Calculations on NbO2 (space group I41/amd) (-0.5% biaxial strain in the (001) plane) with r2SCAN yield a DOS near EF (about ±0.2 eV) of 0.232 states/eV per atom, a strain energy of 1.334 meV atom⁻¹ and a mean in-plane normal stress in the tension-positive convention of -3.751 GPa.
With SevenNet-0 (machine-learned potential), we obtain for MgGeZnO3 (space group P3m1) (on the lattice of MgCdZnO3) (remark: without LO-TO splitting) a highest optical phonon frequency at Γ of 550 1/cm.
With PBE+D3(BJ), we obtain for Mo2Se3Te (space group P-3m1) (P-3m1 order with 6% unlike pairs) a crystallographic density Dx of 7.439 g/cm3, an average nearest-neighbour interatomic distance of 2.560 Å, a lattice parameter a of 3.327 Å and a c lattice constant of 25.91 Å.
Calculations on gadolinium oxyselenide (space group P-3m1) (+0.75% uniaxial strain along [0001]) with PBEsol yield a largest atomic spin magnetic moment of 6.782 μ_B, a strain energy of 0.475 meV atom⁻¹ and a σ (uniaxial, tension positive) of 1.135 GPa.
Calculations on Ga5AlN6 (space group Cm) (+3% biaxial strain in the (100) plane) with PBE yield an atomic volume of 12 A^3/atom.
With PBEsol, we obtain for Cd3ZnS3Se (space group R3m) a lattice parameter a of 8.143 Å, a c lattice constant of 10.03 Å, a crystallographic density Dx of 4.995 g/cm3, an average nearest-neighbour interatomic distance of 2.422 Å, a shortest center-to-vertex distance in the Se coordination polyhedron of 2.447 Å and a longest Se–X distance (X = first-shell neighbor) of 2.602 Å.
When unstrained Mo3Al (Pm-3n) is measured, the band gap is 0 eV (a metal, no gap). With rSCAN, we obtain for Mo3Al (space group Immm) (+4.5% shear strain between [010] and [001]) a calculated energy gap of 0.0 eV.
Calculations on TlGaSeTe (space group P3m1) with PBE+D3(BJ) yield an atomic volume of 30 A^3/atom.